{"compound": "IrPt2", "space_group": "No. 139", "method": "MS2", "atomic volume [Å³ per atom]": 14.6}
{"compound": "trigonal Se", "space_group": "No. 152", "system": "-3% equibiaxial strain in (10-10), other strain components zero", "method": "r2SCAN+D3(BJ)", "mean nearest-neighbour distance [Å]": 2.377, "shortest bond length from Se to its first coordination sphere [Å]": 2.376, "distance from Se to its farthest first-shell neighbor [Å]": 2.380}
{"compound": "InGa2BP4", "space_group": "No. 6", "method": "GFN1-xTB (tight binding)", "frequency of the lowest Γ-point optical mode (negative values denote imaginary frequencies) [cm-1]": 39.49}
{"compound": "ZrTiTe4", "space_group": "C2/m", "system": "+2.4% uniaxial strain along [100]", "method": "DFT (LDA)", "frequency of the lowest Γ-point optical mode (negative values denote imaginary frequencies) [cm-1]": 75.91}
{"compound": "TaAl2", "space_group": "No. 123", "method": "DFT-r2SCAN", "c-axis resistivity–mean free path product [10⁻¹⁶ Ω m²]": 8.089}
{"compound": "InAl3P3As", "space_group": "No. 25", "system": "-0.75% equibiaxial strain in (001)", "method": "DFT-PBEsol", "computed E_g^dir [eV]": 1.440}
{"compound": "PbO", "space_group": "I4/m", "system": "+2.4% shear strain between [100] and [001]", "method": "r2SCAN+rVV10", "frequency of the lowest Γ-point optical mode (negative values denote imaginary frequencies) [cm-1]": 21.51}
{"compound": "zircon-type ScVO4", "method": "CAM-B3LYP", "computed VBM–CBM gap [eV]": 7.21, "measured": "optical gap = 3.49 eV (77 K, lowest band of the luminescence excitation spectrum)"}